First-principles data

| compound | space group | system | functional | remark | result | expt. |
|---|---|---|---|---|---|---|
| ordered Ti₀.₅Zr₀.₅S₁.₅Se₀.₅ | Cm | keeping the HfZrS₃Se lattice | HSE06+D3(BJ) | - | calculated energy band gap 1.02 eV | - |
| Cu2InGaS4 | I-4 | -1.5% uniaxial strain along [110] | DFT (PBEsol) | without LO-TO splitting | highest phonon wavenumber at q = 0 (without LO–TO splitting) 343 1/cm | - |
| Cd₃SnTe₄ | I4̄2m | keeping the Zn₃SnTe₄ lattice | HSE06 hybrid DFT | - | calculated energy band gap 1.03 eV | - |
| Sn₃PbSi | R3m | keeping the Sn₃GeSi lattice | DFT (PBEsol) | without LO-TO splitting | highest phonon wavenumber at q = 0 (without LO–TO splitting) 350 1/cm | - |
| Pb3Mg3Se5Te | P3m1 | - | DFT (PBEsol) | - | electron effective mass m* 0.73 mₑ | - |
| Ba₂PdPtH₈ | C2/m | - | MS1 | - | volume per atom 14.5 Å³ per atom | - |
| Ga₂Se₃ | C2/m | - | r2SCAN+D3(BJ) | - | volume per atom 25.1 Å³ per atom | Ga2Se3 (Cc): volume 24.56 Å³/atom (diffraction) |
| Zn3Se2Te | C222 | - | DFT (PBEsol) | - | lowest optical-branch frequency at the BZ center (negative for an imaginary mode) 41.78 1/cm; isotropic average of the lattice thermal conductivity tensor at room temperature 4.091 W/m-K; mean phonon thermal conductivity κph at room temperature, excluding phonon-isotope scattering 4.149 W/m-K | - |